chromium(III) telluride (Cr2Te3) (No. 148); r²SCAN; net spin moment: 1.21 Bohr magnetons per atom [measured: Cr2Te3 (P-31c): net moment = 0.8 μB/atom (from magnetisation measurements)]